Calculated properties

With DFT-r2SCAN, we obtain for a neutral Sb vacancy (VSb) (site 1 of 4) in MnCoSb<sub>6</sub> [C2/m] (32-atom cell) a DOS within ~0.4 eV of E<sub>F</sub> of 0.337 states/eV per atom, a near-E<sub>F</sub> spin polarization of -31.96 %, a total spin moment m<sub>s</sub> of the cell of 10.8 μB and a maximum spin magnetic moment on a single atom of 3.657 μB.
Calculations on a neutral Sb vacancy (VSb) in rocksalt GdSb (32-atom cell) with DFT-r2SCAN (remark: doubtful) yield a DOS within ~0.4 eV of E<sub>F</sub> of 0.216 states/eV per atom, a near-E<sub>F</sub> spin polarization of 25.61 % and a total spin moment m<sub>s</sub> of the cell of 114.3 μB.
Calculations on Ni [Fm-3m] with DFT-PBE yield a DOS within ~0.4 eV of E<sub>F</sub> of 1.553 states/eV per atom, a near-E<sub>F</sub> spin polarization of -67.90 % and a maximum spin magnetic moment on a single atom of 0.668 μB. Experimentally, it has an ordered moment of 0.6 μB (for Ni, reduced to saturation at 0 K).
With DFT-r2SCAN, we obtain for Nb2CN [P3m1] a DOS within ~0.4 eV of E<sub>F</sub> of 0.593 states/eV per atom.
Calculations on a neutral Hf-on-Ti antisite defect (HfTi) in HfTi<sub>2</sub>N<sub>3</sub> [P-3m1] (24-atom cell) with DFT-r2SCAN yield a DOS within ~0.4 eV of E<sub>F</sub> of 0.349 states/eV per atom.
With DFT-PBEsol, we obtain for Hf<sub>2</sub>NbTaTiC<sub>5</sub> [Imm2] a DOS within ~0.4 eV of E<sub>F</sub> of 0.264 states/eV per atom and a mixing enthalpy with respect to Imm2 Hf<sub>2</sub>NbTi<sub>2</sub>C<sub>5</sub> and Imm2 Hf<sub>2</sub>NbTa<sub>2</sub>C<sub>5</sub> of -18.75 meV atom⁻¹.
Calculations on Mg4CoO5 [R-3m] with DFT (LDA) yield a DOS within ~0.4 eV of E<sub>F</sub> of 0.233 states/eV per atom, a near-E<sub>F</sub> spin polarization of -99.65 % and a maximum spin magnetic moment on a single atom of 2.495 μB.
Calculations on a Cu atom occupying an Au lattice site (CuAu) in Mg<sub>5</sub>Au [R32] (1 in 4) with WC (remark: doubtful) yield a DOS within ~0.4 eV of E<sub>F</sub> of 0.346 states/eV per atom.
With DFT-r2SCAN, we obtain for Cu substituting for Co in CsCo2As2 [I4/mmm] (1 in 10) a DOS within ~0.4 eV of E<sub>F</sub> of 0.596 states/eV per atom.
With DFT-PBEsol, we obtain for In<sub>3</sub>Al<sub>3</sub>N<sub>4</sub>As<sub>2</sub> [P3m1] a DOS within ~0.4 eV of E<sub>F</sub> of 0.074 states/eV per atom.
With GFN1-xTB (tight binding), we obtain for a B atom occupying a C lattice site (BC) (site 1 of 2) in Si<sub>5</sub>C<sub>2</sub>Ge<sub>3</sub> [Cm] (1 in 6) a DOS within ~0.4 eV of E<sub>F</sub> of 0.136 states/eV per atom.
Calculations on Co2Ni3Cu [Cm] with rSCAN yield a DOS within ~0.4 eV of E<sub>F</sub> of 0.942 states/eV per atom, a near-E<sub>F</sub> spin polarization of -69.03 % and a maximum spin magnetic moment on a single atom of 1.968 μB.
Calculations on a N atom occupying a C lattice site (NC) (site 2 of 2) in Si<sub>2</sub>CGe [R3m] (1 in 8) with DFT (LDA) yield a DOS within ~0.4 eV of E<sub>F</sub> of 0.216 states/eV per atom.
With SCAN, we obtain for a P atom occupying a C lattice site (PC) (site 1 of 2) in CSi<sub>3</sub> [P3m1] (1 in 8) a DOS within ~0.4 eV of E<sub>F</sub> of 0.148 states/eV per atom.
Calculations on beta-BaZn<sub>2</sub>As<sub>2</sub> with DFT-r2SCAN yield a DOS within ~0.4 eV of E<sub>F</sub> of 0.041 states/eV per atom.
Calculations on HfTi3C2N2 [Pm] with DFT-r2SCAN yield a DOS within ~0.4 eV of E<sub>F</sub> of 0.295 states/eV per atom.
With DFT (LDA), we obtain for Y<sub>2</sub>Ti<sub>2</sub>GeSi [P4mm] a DOS within ~0.4 eV of E<sub>F</sub> of 1.067 states/eV per atom.
With DFT-PBEsol, we obtain for a Pb atom occupying an In lattice site (PbIn) in InBP<sub>2</sub> [R3m] (1 in 7) a DOS within ~0.4 eV of E<sub>F</sub> of 0.180 states/eV per atom.
With DFT-PBEsol, we obtain for L12 PdAu<sub>3</sub> a DOS within ~0.4 eV of E<sub>F</sub> of 0.380 states/eV per atom.
With DFT-r2SCAN, we obtain for ullmannite (NiSbS) a DOS within ~0.4 eV of E<sub>F</sub> of 0.429 states/eV per atom.
With DFT-PBEsol, we obtain for Ag2Cr3Se4S2Te [P3] a DOS within ~0.4 eV of E<sub>F</sub> of 0.468 states/eV per atom, a near-E<sub>F</sub> spin polarization of 69.26 % and a maximum spin magnetic moment on a single atom of 0.696 μB.
With DFT-PBE, we obtain for Au<sub>2</sub>GaSn<sub>2</sub>Sb [P-4m2] (remark: doubtful) a DOS within ~0.4 eV of E<sub>F</sub> of 0.485 states/eV per atom.
With DFT-r2SCAN, we obtain for LaCu2Si2 [I4/mmm] a DOS within ~0.4 eV of E<sub>F</sub> of 0.257 states/eV per atom.
Calculations on TiSb2 [I4/mcm] with DFT-PBEsol yield a DOS within ~0.4 eV of E<sub>F</sub> of 0.414 states/eV per atom.
Calculations on TaWMo [P3m1] with DFT-PBEsol yield a DOS within ~0.4 eV of E<sub>F</sub> of 0.511 states/eV per atom.
Calculations on an Al atom occupying a Si lattice site (AlSi) (site 2 of 4) in Ir<sub>2</sub>PtNiSi<sub>4</sub> [Pm] (1 in 16) with DFT-r2SCAN yield a DOS within ~0.4 eV of E<sub>F</sub> of 0.224 states/eV per atom.
Calculations on Sn substituting for Hf in Hf2TiN3 [I4/mmm] (1 in 10) with DFT-PBE yield a DOS within ~0.4 eV of E<sub>F</sub> of 0.369 states/eV per atom.
Calculations on a neutral Ti vacancy in ZrTiNbN3 [Imm2] (30-atom cell) with DFT-PBEsol yield a DOS within ~0.4 eV of E<sub>F</sub> of 0.383 states/eV per atom.
Calculations on NbGe2 [P3212] with DFT (LDA) (remark: doubtful: the average over energy may be far from the value at the Fermi level itself, and can even change the other way) yield a DOS within ~0.4 eV of E<sub>F</sub> of 0.354 states/eV per atom.
With DFT-PBE, we obtain for Zn substituting for Ga (next to 3 N) in Ga6N3AsP2 [P31m] (16.7% Zn) (remark: doubtful) a DOS within ~0.4 eV of E<sub>F</sub> of 0.135 states/eV per atom.
With DFT-PBEsol, we obtain for a two-dimensional crystal of Nb<sub>3</sub>S<sub>3</sub>Te<sub>2</sub>Se (remark: doubtful: the average over energy may be far from the value at the Fermi level itself, and can even change the other way) a DOS within ~0.4 eV of E<sub>F</sub> of 0.742 states/eV per atom.
Calculations on a Bi atom occupying a Ti lattice site (BiTi) in Ti<sub>2</sub>HfCN<sub>2</sub> [P-3m1] (1 in 8) with DFT-r2SCAN yield a DOS within ~0.4 eV of E<sub>F</sub> of 0.304 states/eV per atom.